Zn3SeTe2 [P3m1]
functional: PET-OMAD-S (machine-learned potential)
shear modulus (Hill average): 24.66 GPa
Young's modulus (Hill average): 64.04 GPa
elastic constant C11: 91.84 GPa
elastic constant C12: 35.87 GPa
elastic constant C13: 30.79 GPa
elastic constant C33: 97.74 GPa

Al1 As2 In1 [P3m1]
functional: DFT (PBEsol)
shear modulus (Hill average): 31.20 GPa
Young's modulus (Hill average): 80.36 GPa
elastic constant C11: 107.9 GPa
elastic constant C12: 45.30 GPa
elastic constant C13: 33.29 GPa

O1 Zn1 [F-43m]
functional: DFT (PBE)
shear modulus (Hill average): 40.58 GPa
Young's modulus (Hill average): 110.3 GPa
elastic constant C11: 157.1 GPa
elastic constant C12: 116.8 GPa
elastic constant C44: 64.63 GPa
experiment: O1 Zn1 (P63mc): shear modulus 45.5 GPa (single crystal, 298 K), Young's modulus 122 GPa (single crystal)

Ga1 O3 Y1 [P63/mmc]
functional: MACE-MPA-0 (machine-learned potential)
shear modulus (Hill average): 68.75 GPa
Young's modulus (Hill average): 180.4 GPa
energy relative to the Pnma structure: -14.60 meV/atom
Poisson's ratio (Hill average): 0.312
longitudinal speed of sound in a polycrystal: 6.844 km/s
transverse speed of sound in a polycrystal: 3.578 km/s

Nb1 Ta1 Te8 [P422]
functional: MACE-MPA-0 (machine-learned potential)
shear modulus (Hill average): 25.55 GPa
Young's modulus (Hill average): 63.74 GPa
elastic constant C11: 88.12 GPa
elastic constant C12: 30.68 GPa
elastic constant C13: 16.61 GPa
elastic constant C33: 77.56 GPa

Ag1 Co1 Sn8 [C222]
functional: SevenNet-l3i5 (machine-learned potential)
shear modulus (Hill average): 7.23 GPa
Young's modulus (Hill average): 20.64 GPa
Poisson's ratio (Hill average): 0.427
longitudinal speed of sound in a polycrystal: 2.752 km/s
transverse speed of sound in a polycrystal: 0.985 km/s
elastic Debye temperature: 114.1 K

C1 Mo1 N1 Ti1 [Cm]
functional: SevenNet-0 (machine-learned potential)
shear modulus (Hill average): 51.69 GPa
Young's modulus (Hill average): 144.6 GPa

O4 Sc1 Ta1 [I-4m2]
functional: MACE-MPA-0 (machine-learned potential)
shear modulus (Hill average): 55.52 GPa
Young's modulus (Hill average): 149.8 GPa
elastic constant C11: 337.2 GPa
elastic constant C12: 103.9 GPa
elastic constant C13: 116.4 GPa
elastic constant C33: 189.5 GPa

In3 La1 [Pm-3m]
functional: PET-OMAD-S (machine-learned potential)
shear modulus (Hill average): 27.34 GPa
Young's modulus (Hill average): 70.90 GPa
elastic constant C11: 89.30 GPa
elastic constant C12: 42.50 GPa
elastic constant C44: 30.34 GPa
Poisson's ratio (Hill average): 0.297

Sr3FeTeO7 [I4mm]
functional: CHGNet 0.3.0 (machine-learned potential)
shear modulus (Hill average): 41.60 GPa
Young's modulus (Hill average): 108.1 GPa
elastic constant C11: 194.2 GPa
elastic constant C12: 58.02 GPa
elastic constant C13: 61.23 GPa
elastic constant C33: 99.79 GPa

In2 Ir1 Li1 [Fm-3m]
functional: PET-MAD-S 1.6 (machine-learned potential)
shear modulus (Hill average): 42.49 GPa
Young's modulus (Hill average): 112.7 GPa
elastic constant C11: 129.9 GPa
elastic constant C12: 96.89 GPa
elastic constant C44: 78.38 GPa
Poisson's ratio (Hill average): 0.326

Al2 N1 P1 [R3m]
functional: PET-OMat-S (machine-learned potential)
shear modulus (Hill average): 60.57 GPa
Young's modulus (Hill average): 153.6 GPa
elastic constant C11: 183.5 GPa
elastic constant C12: 52.01 GPa
elastic constant C13: 69.19 GPa
elastic constant C33: 263.8 GPa

As1 Ga4 P2 Sb1 [Pmm2]
functional: GFN1-xTB (tight binding)
shear modulus (Hill average): 31.53 GPa
Young's modulus (Hill average): 81.03 GPa

antifluorite Rb2O [Fm-3m]
functional: DFT (PBEsol)
shear modulus (Hill average): 10.00 GPa
Young's modulus (Hill average): 26.74 GPa
elastic constant C11: 63.27 GPa
elastic constant C12: 9.28 GPa
elastic constant C44: 4.38 GPa

O3-NaCoO2
functional: DFT (LDA)
shear modulus (Hill average): 101.8 GPa
Young's modulus (Hill average): 254.2 GPa
elastic constant C11: 367.6 GPa
elastic constant C12: 106.6 GPa
elastic constant C13: 89.99 GPa

S1 Se1 Zr1 [P3m1]
functional: PBE+D3(BJ)
shear modulus (Hill average): 21.50 GPa
Young's modulus (Hill average): 54.04 GPa
elastic constant C11: 116.3 GPa
elastic constant C12: 23.00 GPa
elastic constant C13: 12.15 GPa

In4 N8 Sc3 Y1 [P3m1]
functional: PET-OMat-S (machine-learned potential)
shear modulus (Hill average): 42.15 GPa
Young's modulus (Hill average): 113.2 GPa
elastic constant C11: 196.5 GPa
elastic constant C12: 101.1 GPa
elastic constant C13: 92.96 GPa
elastic constant C33: 137.1 GPa

Fe1 Mn1 Si1 [P63/mmc]
functional: MACE-MPA-0 (machine-learned potential)
shear modulus (Hill average): 65.87 GPa
Young's modulus (Hill average): 169.5 GPa
elastic constant C11: 289.3 GPa
elastic constant C12: 113.0 GPa
elastic constant C13: 44.72 GPa
elastic constant C33: 232.1 GPa

Ca1 O6 Sr1 Zr2 [P4/mmm]
functional: rigid-ion Morse (force field)
shear modulus (Hill average): 98.66 GPa
Young's modulus (Hill average): 251.0 GPa
energy relative to the Amm2 structure: 3.17 meV/atom

Cl1 Rb1 [P63/mmc]
functional: DFT (PBEsol)
shear modulus (Hill average): 3.40 GPa
Young's modulus (Hill average): 9.35 GPa
experiment: Cl1 Rb1 (cubic, Fm-3m): Young's modulus 21 GPa (polycrystal, 293 K); Cl1 Rb1 (rock salt, Fm-3m): shear modulus 7.73 GPa (300 K, Hill average from single-crystal stiffnesses, ultrasonic pulse)

Al3 Au3 Ni2 [P4mm]
functional: MACE-MPA-0 (machine-learned potential)
shear modulus (Hill average): 33.24 GPa
Young's modulus (Hill average): 91.86 GPa
elastic constant C11: 133.7 GPa
elastic constant C12: 122.6 GPa
elastic constant C13: 109.8 GPa
elastic constant C33: 244.6 GPa

Co1 W15 [Pm-3m]
functional: PET-OMat-S (machine-learned potential)
shear modulus (Hill average): 128.6 GPa
Young's modulus (Hill average): 334.8 GPa
elastic constant C11: 444.4 GPa
elastic constant C12: 199.6 GPa
elastic constant C44: 132.9 GPa

Ga1 In3 S2 Se2 [P3m1]
functional: PET-OMat-S+D3(BJ) (machine-learned potential)
shear modulus (Hill average): 16.35 GPa
Young's modulus (Hill average): 41.44 GPa
elastic constant C11: 74.29 GPa
elastic constant C12: 22.62 GPa
elastic constant C13: 12.91 GPa
elastic constant C33: 38.72 GPa

La1 Nb1 O8 Si2 [I-4m2]
functional: MACE-MPA-0+D3(BJ) (machine-learned potential)
shear modulus (Hill average): 59.29 GPa
Young's modulus (Hill average): 159.8 GPa
elastic constant C11: 300.8 GPa
elastic constant C12: 50.13 GPa
elastic constant C13: 127.9 GPa
elastic constant C33: 421.8 GPa

As2 Ga3 P1 [P3m1]
functional: DFT (r2SCAN)
shear modulus (Hill average): 50.89 GPa
Young's modulus (Hill average): 125.2 GPa
elastic constant C11: 153.4 GPa
elastic constant C12: 43.76 GPa
elastic constant C13: 34.27 GPa

O6 Pb1 Sr1 Ti2 [Fm-3m], on the lattice of BaSrTi2O6
functional: DFT (PBEsol)
shear modulus (Hill average): 99.96 GPa
Young's modulus (Hill average): 250.7 GPa
elastic constant C11: 298.8 GPa
elastic constant C12: 105.2 GPa
elastic constant C44: 102.1 GPa

Ge1 Si1 V1 [F222]
functional: PET-OMat-S (machine-learned potential)
shear modulus (Hill average): 112.8 GPa
Young's modulus (Hill average): 271.9 GPa
Poisson's ratio (Hill average): 0.206
longitudinal speed of sound in a polycrystal: 7.077 km/s
transverse speed of sound in a polycrystal: 4.307 km/s
elastic Debye temperature: 590.4 K

Co1 Ir1 Ru2 [P3m1]
functional: MACE-MPA-0 (machine-learned potential)
shear modulus (Hill average): 168.9 GPa
Young's modulus (Hill average): 428.8 GPa
elastic constant C11: 603.5 GPa
elastic constant C12: 206.0 GPa
elastic constant C13: 170.7 GPa
elastic constant C33: 504.5 GPa

O2 Sn1 [P3221]
functional: SevenNet-0 (machine-learned potential)
shear modulus (Hill average): 7.90 GPa
Young's modulus (Hill average): 20.85 GPa
elastic constant C11: 25.40 GPa
elastic constant C12: 15.18 GPa
elastic constant C13: 12.04 GPa
elastic constant C33: 49.78 GPa
experiment: O2 Sn1 (P42/mnm): shear modulus 98 GPa (polycrystal, ultrasonic), Young's modulus 263 GPa (298 K)

Cu2 Ga2 S3 Se1 [C2]
functional: PET-OMAD-S+D3(BJ) (machine-learned potential)
shear modulus (Hill average): 31.88 GPa
Young's modulus (Hill average): 85.18 GPa

hexagonal diamond Si [P63/mmc]
functional: DFT (PBEsol)
shear modulus (Hill average): 60.68 GPa
Young's modulus (Hill average): 149.8 GPa
energy relative to the diamond structure: 9.20 meV/atom
Poisson's ratio (Hill average): 0.234
Vickers hardness (empirical estimate): 9.163 GPa
experiment: Si (Fd-3m): shear modulus 66.7 GPa (298 K, Voigt-Reuss-Hill average), Young's modulus 169 GPa (single crystal, bulk crystal), Vickers hardness 11.7 GPa (175 g load); Si (diamond cubic, Fd-3m): Poisson's ratio 0.28 (300 K, (100) orientation)

In2 S1 Se1 [P-3m1]
functional: PBE+D3(BJ)
shear modulus (Hill average): 15.13 GPa
Young's modulus (Hill average): 38.56 GPa
elastic constant C11: 67.25 GPa
elastic constant C12: 22.41 GPa
elastic constant C13: 13.23 GPa